According to GGA-PBE, LaMn2Ge2 in I4/mmm, no. 139 ((001) plane strained biaxially by -1.5%) has a mean density of states in a window of roughly ±0.2 eV centred on EF of 0.664 states/eV per atom, a spin polarization near the Fermi level of -27.32 %, a maximum spin magnetic moment on a single atom of 2.145 μB, a strain energy per atom of 4.804 meV atom⁻¹ and a direction-averaged in-plane stress σip (positive for tension) of -2.658 GPa. In the lab, LaMn2Ge2 (I4/mmm) shows an ordered moment of 3.13 μB (for Mn, roughly, the total of in-plane spiral and ferromagnetic components, at 28 K, by neutron diffraction, on a powder).
At the GGA-PBEsol level, MgZrRuIn in P4mm, no. 99 shows a mean density of states in a window of roughly ±0.2 eV centred on EF of 0.516 states/eV per atom and a ⟨vF⟩ of 4.156 10⁵ m/s.
According to GGA-PBE, PbBi5 in P-62m (at 1.5 GPa) (remark: doubtful) has a mean density of states in a window of roughly ±0.2 eV centred on EF of 0.547 states/eV per atom.
According to r²SCAN, InGa in Aem2 has a mean density of states in a window of roughly ±0.2 eV centred on EF of 0.209 states/eV per atom.
According to GGA-PBEsol, a two-dimensional crystal of TaWSe4 (+1% in-plane uniaxial strain perpendicular to the shortest lattice vector) has a mean density of states in a window of roughly ±0.2 eV centred on EF of 0.534 states/eV per atom.
According to GGA-PBEsol, SnSSe in P63mc, no. 186 has a mean density of states in a window of roughly ±0.2 eV centred on EF of 0.392 states/eV per atom.
At the GGA-PBEsol level, HfZr3WC5 in R3m, no. 160 (under uniaxial strain of -1.5% in the [11-20] direction) shows a mean density of states in a window of roughly ±0.2 eV centred on EF of 0.232 states/eV per atom, a strain energy per atom of 3.836 meV atom⁻¹ and a tension-positive uniaxial stress of -6.853 GPa.
According to PBEsol+SOC, PdCd in P-6m2, no. 187 (at the lattice parameters of AgCd) has a mean density of states in a window of roughly ±0.2 eV centred on EF of 0.497 states/eV per atom and a ⟨vF⟩ of 6.814 10⁵ m/s.
At the GGA-PBE level, NiPd in P-6m2 shows a mean density of states in a window of roughly ±0.2 eV centred on EF of 1.933 states/eV per atom, a spin polarization near the Fermi level of -82.72 % and a maximum spin magnetic moment on a single atom of 0.835 μB.
According to revPBE, W4MoN5 in P-6m2 has a mean density of states in a window of roughly ±0.2 eV centred on EF of 0.586 states/eV per atom.
At the GGA-PBEsol level, MoPt in Pmma shows a mean density of states in a window of roughly ±0.2 eV centred on EF of 0.711 states/eV per atom, a ⟨vF⟩ of 3.778 10⁵ m/s, a ħω_p (directional average) of 5.103 eV and a direction-averaged ρλ of 9.113 10⁻¹⁶ Ω m².
At the r²SCAN level, AlNi in R-3m (+3% biaxial strain in the (0001) plane) shows a mean density of states in a window of roughly ±0.2 eV centred on EF of 0.360 states/eV per atom, a ⟨vF⟩ of 6.988 10⁵ m/s, a strain energy per atom of 18.85 meV atom⁻¹ and a direction-averaged in-plane stress σip (positive for tension) of 7.978 GPa.
According to GGA-PBEsol, Ru3Sn2 in R-3m, no. 166 (at the lattice parameters of Fe3Sn2) has a mean density of states in a window of roughly ±0.2 eV centred on EF of 0.984 states/eV per atom.
According to RPBE, HfNbN2 in P4/mmm, no. 123 has a mean density of states in a window of roughly ±0.2 eV centred on EF of 0.458 states/eV per atom.
At the GGA-PBE level, ordered W0.6Mo0.4 in C2/m, no. 12 ([001]–[010] shear strain: +4.5%) shows a mean density of states in a window of roughly ±0.2 eV centred on EF of 0.520 states/eV per atom.
At the r2SCAN+rVV10 level, NbMoS2Se2 in R3m, no. 160 shows a mean density of states in a window of roughly ±0.2 eV centred on EF of 0.433 states/eV per atom.
At the PBE+D3 level, rocksalt InTe (under 4.5 GPa pressure) shows a mean density of states in a window of roughly ±0.2 eV centred on EF of 0.426 states/eV per atom.
According to WC, MnFePt6 in P4/mmm, no. 123 has a mean density of states in a window of roughly ±0.2 eV centred on EF of 0.813 states/eV per atom, a spin polarization near the Fermi level of 3.64 % and a maximum spin magnetic moment on a single atom of 3.850 μB.
According to DFT-LDA, Ag2Cu3NiSn2 in Amm2, no. 38 ((001) plane strained biaxially by +2%) has a mean density of states in a window of roughly ±0.2 eV centred on EF of 0.406 states/eV per atom.
According to r²SCAN, Cu2SbBr in R-3m, no. 166 has a mean density of states in a window of roughly ±0.2 eV centred on EF of 0.319 states/eV per atom and a ⟨vF⟩ of 7.232 10⁵ m/s.
According to LDA (VWN), HfTe2 in P-3m1, no. 164 has a mean density of states in a window of roughly ±0.2 eV centred on EF of 0.310 states/eV per atom and a ⟨vF⟩ of 5.219 10⁵ m/s.
According to GGA-PBEsol, AuBe5-type HfNi5 ([110]–[001] shear strain: +1.5%) (remark: doubtful: the k-mesh, or the interpolation on it, may be too coarse) has a mean density of states in a window of roughly ±0.2 eV centred on EF of 1.103 states/eV per atom.
At the GGA-PBEsol level, TmFe2In in Fm-3m, no. 225 shows a mean density of states in a window of roughly ±0.2 eV centred on EF of 2.260 states/eV per atom, a ⟨vF⟩ of 1.491 10⁵ m/s, a spin polarization near the Fermi level of -73.92 %, a Hill-averaged shear modulus GH of 36.44 GPa, a Young's modulus (Voigt–Reuss–Hill average) of 96.30 GPa and a second-order elastic constant C11 of 123.4 GPa.
At the GGA-PBE level, MnCoSb2As2 in Pm (at 8 GPa) shows a mean density of states in a window of roughly ±0.2 eV centred on EF of 0.571 states/eV per atom, a spin polarization near the Fermi level of -50.31 % and a maximum spin magnetic moment on a single atom of 0.885 μB.
At the r²SCAN level, Fe3Co2 in I4/mmm, no. 139 ((001) plane strained biaxially by +2.25%) shows a mean density of states in a window of roughly ±0.2 eV centred on EF of 0.395 states/eV per atom, a spin polarization near the Fermi level of -35.88 % and a maximum spin magnetic moment on a single atom of 2.972 μB.
At the GGA-PBEsol level, Ta2CoCuSn2 in P3m1, no. 156 (at the lattice parameters of Hf2CoCuSn2) (remark: doubtful) shows a mean density of states in a window of roughly ±0.2 eV centred on EF of 0.462 states/eV per atom.
At the GGA-PBEsol level, Rb5Au3 in P3m1, no. 156 shows a mean density of states in a window of roughly ±0.2 eV centred on EF of 0.552 states/eV per atom.
At the GGA-PBE level, ScRe5Sn2C2 in I4/mmm, no. 139 (remark: doubtful) shows a mean density of states in a window of roughly ±0.2 eV centred on EF of 0.873 states/eV per atom.
According to GGA-PBE, Mn2CoNiSb2 in R3m, no. 160 (biaxially strained by +1.6% in the (11-20) plane, cell otherwise fixed) (remark: doubtful: the average over energy may be far from the value at the Fermi level itself, and can even change the other way) has a mean density of states in a window of roughly ±0.2 eV centred on EF of 0.445 states/eV per atom and a spin polarization near the Fermi level of 72.04 %.
According to GGA-PBEsol, MoTiC2 in P3m1 has a mean density of states in a window of roughly ±0.2 eV centred on EF of 0.505 states/eV per atom.
At the DFT-LDA level, WRu in P4/mmm, no. 123 shows a mean density of states in a window of roughly ±0.2 eV centred on EF of 0.949 states/eV per atom and a ⟨vF⟩ of 6.274 10⁵ m/s.
According to optB88-vdW, ordered Hf0.5Ti0.5NbC2 in R3m, no. 160 has a mean density of states in a window of roughly ±0.2 eV centred on EF of 0.316 states/eV per atom.